Computed values

crystal  space group  case  experiment  method  remark  result
monoclinic NbTe2  No. 12  -  -  r²SCAN+D3(BJ)+SOC  -  D(E_F) 0.376 states/eV per atom
NiGeSe2  P4mm  on the lattice of PbGeSe2  -  HSEsol  -  maximum site-projected spin moment 0.849 μB
AlBP2  No. 115  -  -  MACE-MPA-0 (machine-learned potential)  without LO-TO splitting  ω_max(Γ) 455 1/cm
C5GeSi4  No. 8  +4.5% biaxial strain parallel to (100)  -  PBE  -  near-Fermi-level density of states (DOS, window half-width ≈ 0.2 eV) 0.084 states/eV per atom
GeO6Ti2  No. 21  -  -  rigid-ion Morse (force field)  without LO-TO splitting  ω_max(Γ) 1006 1/cm
ZrHfO4  R-3m  on the lattice of ZrTiO4  -  PBEsol  -  shear modulus (VRH average) 133.2 GPa; Young's modulus (Voigt–Reuss–Hill average) 355.5 GPa; elastic stiffness c11 526.6 GPa; elastic stiffness c13 305.5 GPa; elastic stiffness c33 469.6 GPa
Pt2Se3Zn  No. 164  -  -  r2SCAN  doubtful: it includes the strain energy of another functional's geometry  ΔH_f -0.43 eV/atom
HfO8Ti2Zr  No. 82  in the unit cell of HfZrGe2O8  -  PBE  -  mean nearest-neighbor separation 1.890 Å; average of the 4 shortest interatomic distances from the Ti site 1.844 Å
MgZr2N3Cl  P4/mmm  -  -  MACE-MPA-0 (machine-learned potential)  -  V/N 13.9 Å³/atom
LuNaSSe  No. 109  +1% uniaxial deformation along [110]  -  PBE  -  V/N 23.1 Å³/atom
N2ScY  No. 12  -  -  PET-MAD-S 1.6+D3(BJ) (machine-learned potential)  -  V/N 12.9 Å³/atom
spinel In2MgO4  No. 227  -  -  HSE06@PBE  -  calculated direct band gap 3.455 eV
zinc-blende AsGa  No. 216  +4.5% shear deformation between [110] and [001]  unstrained AsGa (F-43m): highest zone-centre phonon 269.1 cm⁻¹ (polycrystal, 295 K, micro-Raman)  GFN1-xTB (tight binding)  without LO-TO splitting  ω_max(Γ) 222 1/cm
CaCu2Se4Sn  No. 121  -  -  PBEsol  -  calculated direct band gap 0.312 eV
Ga2SeTe  -  ultrathin sheet, uniaxial strain ε_xx = +4.5%, x ∥ shortest lattice vector  -  LDA  doubtful  valence band maximum below the vacuum level 5.70 eV
Ta2Si3C3Sn2  R3m  -  -  LDA  -  near-Fermi-level density of states (DOS, window half-width ≈ 0.2 eV) 0.546 states/eV per atom
TiSi3O8  R-3m  -0.75% biaxial strain in the (11-20) plane  -  rigid-ion Morse (force field)  -  strain energy -4.907 meV per atom; average in-plane stress (σ_xx + σ_yy)/2 (tensile > 0) 1.445 GPa
half-Heusler FeSbTa  No. 216  -  -  GW (G0W0 from PBE)  -  calculated direct band gap 1.059 eV
CoRu  No. 67  in the unit cell of CoFe  -  LAK  -  near-Fermi-level density of states (DOS, window half-width ≈ 0.2 eV) 0.916 states/eV per atom; mean carrier speed at the Fermi energy 4.499 10⁵ m/s; spin polarization near E_F -16.73 %; maximum site-projected spin moment 2.039 μB
MoS3SeW  No. 156  -  -  PBE+D3(BJ)  -  density ρ 7.041 g/cc; mean nearest-neighbor separation 2.426 Å; unit-cell edge length a 3.182 Å; cell parameter along the c axis 12.24 Å; average of the 6 shortest interatomic distances from the W site 2.465 Å
Mo3Te8W  No. 25  +2% biaxial strain parallel to (010)  -  rVV10  -  strain energy 8.715 meV per atom; average in-plane stress (σ_xx + σ_yy)/2 (tensile > 0) 2.558 GPa
hcp Cu  No. 194  -  -  GFN1-xTB (tight binding)  -  lowest zone-centre optic mode frequency (negative when imaginary) 66.80 1/cm
Sb2Se3  -  sheet  -  HSE06  -  calculated direct band gap 1.212 eV
VCrSe2  C2/m  -1% biaxial strain in the (001) plane  -  PBE  -  near-Fermi-level density of states (DOS, window half-width ≈ 0.4 eV) 0.635 states/eV per atom; maximum site-projected spin moment 3.409 μB; strain energy 1.136 meV per atom; average in-plane stress (σ_xx + σ_yy)/2 (tensile > 0) -0.930 GPa